DFT results

[r2SCAN0] Mn₂SiO₄ olivine: a-axis length = 10.528 Å, lattice parameter b = 6.236 Å, lattice constant c = 4.874 Å [observed: a = 10.6, b = 6.258, c = 4.903 Å (diffraction, on the paper's own axes)]
[r²SCAN] 1T-ZrS₂: ΔH_f = -1.79 eV per atom [observed: formation enthalpy -577.39 kJ/mol, or -1.9948 eV/atom (α, 298 K)]
[revPBE] B1 ZrC: second-order elastic constant C33 = 444 GPa, second-order elastic constant C44 = 151 GPa, second-order elastic constant C66 = 151 GPa [observed: C44 159.3 GPa (cubic, single crystal, 298 K)]
[r²SCAN] MnP-type PdGe: ΔH_f = -0.40 eV per atom
[r2SCAN0] SiS2-type BeBr₂: computed band gap E_g = 7.61 eV
[CAM-B3LYP] Ce₃Ga₃Ge₂O₁₀S₃ (P6̄2c), at the r²SCAN equilibrium geometry: computed lowest direct bandgap = 6.56 eV
[optB86b-vdW] MnSn₂ (I4/mcm): V/N = 19.6 Å^3/atom [observed: volume 19.94 Å³/atom (157 K, diffraction)]
[RPBE] AgIO3 (Pca21): V/N = 20.5 Å^3/atom [observed: volume 15.94 Å³/atom (diffraction)]
[r2SCAN+D3] 3R-CuFeO₂: a-axis length = 3.016 Å, lattice constant c = 17.071 Å [observed: a = 3.028, c = 17.094 Å (CsCl2I type)]
[LAK] La₄Cu₆MnS₁₀ (P1̄): ΔH_f = -1.43 eV per atom
[vdW-DF2] zircon-type HoVO₄: a-axis length = 7.244 Å, lattice constant c = 6.424 Å [observed: a = 7.123, c = 6.289 Å (zircon, powder XRD)]
[PBE] UAs₂ (P4/nmm): ΔH_f = -0.67 eV per atom [observed: formation enthalpy -251 kJ/mol (298 K)]
[r2SCAN+rVV10] orthorhombic SmAlO₃: V/N = 10.3 Å^3/atom [observed: volume 10.46 Å³/atom (diffraction)]
[HSE06] BaCu2GeS4 (P3121), on the r2SCAN structure: computed band gap E_g = 2.39 eV [observed: band gap 2.49 eV (UV-vis diffuse reflectance)]
[MS2] half-Heusler ErPdSb: ΔH_f = -1.14 eV per atom
[PBEsol] monoclinic ZnWO₄ (remark: the highest polar mode's): Γ-point TO mode frequency = 840 cm-1
[PBE] skutterudite RhSb₃: shear modulus (isotropic average) = 51.9 GPa, tensile modulus (isotropic) = 130 GPa, isotropic transverse contraction ratio = 0.254, second-order elastic constant C11 = 172 GPa, second-order elastic constant C12 = 46.3 GPa, second-order elastic constant C13 = 46.3 GPa
[revPBE] Ca2Fe2O5 (Pnma): second-order elastic constant C33 = 181 GPa, second-order elastic constant C44 = 58.1 GPa, second-order elastic constant C66 = 55.1 GPa
[optB86b-vdW] VOCl (Pmmn): V/N = 16.1 Å^3/atom [observed: volume 16.44 Å³/atom (diffraction)]
[HISS] AgTaO₃ (R3c), at the r²SCAN equilibrium geometry: computed lowest direct bandgap = 4.29 eV
[optB86b-vdW] YB6 (Pm-3m): a-axis length = 4.094 Å [observed: a = 4.103 Å (CaB6 type, polycrystal, prepared from elements)]
[PBEsol-1/2] NaAsSe2 (Pbca), on the r2SCAN+rVV10 structure: computed lowest direct bandgap = 1.71 eV [observed: NaAsSe2 (gamma, monoclinic Pc): band gap 1.87 eV (powder, 300 K, diffuse reflectance)]
[r2SCAN0] K2O2 (Cmce): computed band gap E_g = 5.07 eV
[r2SCAN, Reuss's bound at 300 K] PrRu4P12 (Im-3): B_0 = 168 GPa [observed: bulk modulus 207 GPa (give or take 12, at room temperature, by x-ray diffraction under pressure, on a powder)]